Crystal  Space group  Case  Functional  Remark  Result  lab value
zinc nitride ZnN  F-43m  -  PBEsol  -  mean atomic volume 11 Å³ per atom  -
intermetallic InSn  I41/amd  -  HSE06  -  mean atomic volume 27 Å³ per atom  -
aluminum gallium nitride Al2Ga3N5  Imm2  -  r2SCAN  without LO-TO splitting  highest-frequency Γ mode without LO–TO splitting 766 cm^-1  -
Al4AsSb3  P-4m2  -2% axial strain in the [100] direction  RS-DDH  -  calculated lowest direct bandgap 1.280 eV  -
Ca3At2I4  P-1  -  rVV10  doubtful  CBM effective mass 0.69 m₀  -
lead cadmium sulfide PbCd5S6  R3  -  PBEsol  -  θ_D from the mean sound velocity 170.8 K  -
magnesium lead tin sulfide MgPbSn4S6  P2/m  -  PBEsol  -  mean bond length at the S site for 6-fold coordination 2.853 Å  -
SrAg2Al  R-3m  -  PET-MAD-S 1.6 (machine-learned potential)  -  mean atomic volume 25 Å³ per atom  -
Ti4In3  P6/mmm  -  optB86b-vdW  -  ΔE_f 0.0 eV atom⁻¹  -
niobium chromium carbide Nb3CrC4  Pm-3m  -  rSCAN  -  mean atomic volume 11 Å³ per atom  -
cobalt aluminum indium germanide Co4AlIn2Ge  Pmmm  (001)-plane biaxial strain: +4.5%, cell clamped out of plane  optB88-vdW  -  calculated E_g 0.0 eV  -
Ag2CdGeSe4  I-42m  with the lattice vectors of Ag2CdSnSe4  HSE06  -  calculated E_g 0.8 eV  -
Ca4PI5  C2/m  -  PBEsol  -  density 3.986 g cm⁻³; average nearest-neighbour interatomic distance 2.984 Å; lattice constant a 19.02 Å; b-axis length 4.307 Å; c-axis lattice parameter 8.634 Å; β (conventional cell) 103.4 deg  -
LiIrS2  R-3m  -  r2SCAN  -  calculated E_g 1.3 eV  -
Ca2CuO2F2  I4/mmm  -  HSE06  without LO-TO splitting  highest-frequency Γ mode without LO–TO splitting 674 cm^-1  -
YAg2Zn2  I4/mmm  -1.2% biaxial strain in the (110) plane  PET-OMat-S (machine-learned potential)  -  lowest Γ-point phonon frequency excluding acoustic modes (imaginary reported as negative) 89.64 cm^-1  -
tantalum phosphide Ta2P3  P-6m2  -  PET-MAD-S 1.6 (machine-learned potential)  without LO-TO splitting  highest-frequency Γ mode without LO–TO splitting 536 cm^-1  -
Ba4Se2STe  Pmmm  -  MGGAC  -  reciprocal of the direction-averaged inverse hole effective mass 0.627 m₀  -
In5AlP4As2  P3m1  +2.4% biaxial strain in the (0001) plane, other dimensions held  GW (G₀W₀@HSE06)  -  calculated lowest direct bandgap 1.184 eV  -
intermetallic Hf2NiAl3  R-3m  -  LDA  -  mean density of states in a window of roughly ±0.2 eV centred on E_F 0.909 states/eV per atom  -
Ge-III  -  shear strain of +2.25% between the [110] and [001] directions  PBEsol  without LO-TO splitting  highest-frequency Γ mode without LO–TO splitting 283 cm^-1  unstrained Ge (Fd-3m): highest zone-centre phonon 301 cm⁻¹ (Raman spectroscopy)
Cu3TaSe3Te  R3m  -  OFR2  -  calculated E_g 1.4 eV  -
thallium tin iodide TlSnI3  R-3  -  r2SCAN+rVV10  -  reciprocal of the direction-averaged inverse hole effective mass 0.420 m₀; isotropic shear modulus μ (Hill approximation) 1.58 GPa; E_VRH 4.60 GPa; elastic tensor component C11 15.99 GPa; elastic tensor component C12 14.77 GPa  -
yttrium tantalum antimonide YTaSb  P4/nmm  -  r2SCAN  -  basal-plane resistivity due to electron-phonon scattering at room temperature 16.53 μΩ cm; c-axis ρ_e-ph at room temperature 31.45 μΩ cm; EPC constant λ 0.218; conduction-electron mean free path at room temperature 10.43 nm  -
Y2ZnGeN4  I-4  -  TASK  -  CBM effective mass 0.52 m₀  -
intermetallic Rh5Pt  P4/mmm  with the lattice vectors of Pd5Pt  r2SCAN  -  mean density of states in a window of roughly ±0.2 eV centred on E_F 1.524 states/eV per atom  -
B5N4As  I-4m2  -  r2SCAN  -  calculated lowest direct bandgap 0.815 eV  -
Ge4S2SeTe  Cm  -  MACE-MPA-0 (machine-learned potential)  without LO-TO splitting  highest-frequency Γ mode without LO–TO splitting 245 cm^-1  -
Cu6Zn2N  P4/mmm  -  PBEsol  -  lowest Γ-point phonon frequency excluding acoustic modes (imaginary reported as negative) -59.93 cm^-1  -
intermetallic MgCd2Sn  P4/mmm  -  BEEF-vdW  -  calculated E_g 0.0 eV  -
rubidium scandium oxide RbScO2  I-42d  P = 3 GPa  RPA@r2SCAN  -  relative enthalpy ΔH vs. the P63/mmc polymorph 150.9 meV per atom  -
intermetallic PtCu2Sn2  P-6m2  -  r2SCAN  -  ρ × λ parallel to the c axis 16.75 10⁻¹⁶ Ω m²  -